First-principles data

Calculations on ordered Mg₀.₈Zn₀.₂Te (R3m) with PET-OMAD-S (machine-learned potential) yield a volume of 32.2 Å³ per atom. Calculations on LaSiO (R-3m) with MS1 yield a volume of 20.1 Å³ per atom. Calculations on ZnTe (P6422) (at 4 GPa) with bond-order (force field) (remark: doubtful: it relaxed to a cell whose proportions differ from the given one's by over 8%) yield a volume of 23.3 Å³ per atom. Experimentally, ZnTe (F-43m) at ambient pressure has a volume of 28.22 Å³/atom (diffraction). With CHGNet 0.3.0 (machine-learned potential), we obtain for AlPd₃Ag₅ (Imm2) ((010) plane strained biaxially by -2.4%) a volume of 16.6 Å³ per atom. Calculations on antiperovskite AlLu₃C with LDA yield a volume of 19.8 Å³ per atom. Calculations on PtCuF4 (Immm) (+3% uniaxial strain along [100]) with PET-OMat-S (machine-learned potential) yield a volume of 13.9 Å³ per atom. Calculations on Ga₂Mo (P6₂22) ((0001) plane strained biaxially by -1.5%) with r2SCAN yield a volume of 17.4 Å³ per atom. With PBEsol, we obtain for Pt₇Sb (Fm-3m) a volume of 15.6 Å³ per atom. With HSE06, we obtain for HfCaNa₂Te₄ (P2/m) a volume of 30.7 Å³ per atom. With PBEsol, we obtain for ordered Cs₀.₅Na₀.₅Br (P4/nmm) ((001) plane strained biaxially by +1.5%) a volume of 38.5 Å³ per atom. Calculations on PrFeSiGe (Amm2) (-3% uniaxial strain along [001]) with PBEsol yield a volume of 16.8 Å³ per atom. With r2SCAN, we obtain for SnPt₄Zr₄GeSi₂ (Pm) (ε_[001] = +1.2%, uniaxial) a volume of 19.9 Å³ per atom. With r2SCAN, we obtain for silver gallate (Pna2₁) a volume of 13.7 Å³ per atom. When it is measured, the volume is 13.59 Å³/atom (293 K, diffraction). Calculations on B2 cobalt monosilicide (ε_[111] = +0.5%, uniaxial) with OFR2 yield a volume of 10.4 Å³ per atom. With r2SCAN, we obtain for ordered BeS₀.₅Se₀.₅ (I-42d) ((100) plane strained biaxially by -2%) a volume of 15.4 Å³ per atom. Calculations on ZnSiO3 (R3c) with MACE-MPA-0 (machine-learned potential) yield a volume of 8.7 Å³ per atom. In the lab, ZnSiO3 (C2/c) shows a volume of 11.05 Å³/atom (diffraction).